With PET-OMat-S (machine-learned potential), we obtain for CoNi2 (space group C2/m) a formation energy per atom of 0.00 eV atom⁻¹.
Calculations on Mn substituting for Mo (site 1 of 2) in MoN (space group P63/mmc) (under -0.8% of biaxial strain in the (0001) plane, 1 in 16) with DFT (r2SCAN) (remark: doubtful) yield a substitutional energy of 0.21 eV.
Calculations on a nanosheet of InGa₅Se₄S₂ (space group Cm) (1-layer) with DFT (LDA) (remark: doubtful) yield an ionization potential (IP) of 6.11 eV.
With DFT-PBEsol, we obtain for the (110) facet of thortveitite-type magnesium pyroarsenate (thickness t = 5.1 Å) an EA of 4.42 eV.
With PBE+D3, we obtain for the (110) facet of MgZnO₂ (space group P4/mmm) (thickness t = 6.4 Å) an ionization potential (IP) of 4.59 eV.
Calculations on S_N (site 2 of 4) in Si₂GeN₄ (space group P2₁/m) (on 1 of 16 sublattice sites) with PBE+D3 (remark: doubtful: it includes the strain energy of another functional's geometry) yield a substitutional energy of 4.21 eV.
With DFT-PBEsol, we obtain for the (111) surface of Ni3Ga (space group Pm-3m) (4.1 Å film) a work function Φ of 4.97 eV.
Measurements on TiN (Fm-3m) find a work function of 3.75 eV. With DFT-PBEsol, we obtain for the (001) facet of titanium mononitride (thickness t = 4.2 Å) a work function Φ of 2.63 eV.
Experiment gives WO3 (P21/c) a volume of 13.22 Å³/atom (diffraction). Calculations on tungsten(VI) oxide (space group R3̄c) with DFT (LDA) yield a mean atomic volume of 12.6 Å³/atom.
With DFT-PBEsol, we obtain for V_Si⁰ (next to 2 Mo, 5 Si and 3 W) in WMoSi₄ (space group C2/m) (36-atom supercell) a density of states within about 0.4 eV of the Fermi energy of 0.299 states/eV per atom.
Calculations on the (001) facet of CoNi (space group Pmmn) (thickness t = 8.5 Å) with DFT-PBEsol yield a work function Φ of 4.32 eV.
Calculations on V_B⁰ in B₂PAs (space group P4̄m2) (32 atoms per supercell, pure elements as reference) with SevenNet-l3i5 (machine-learned potential) yield an E_form of 1.54 eV.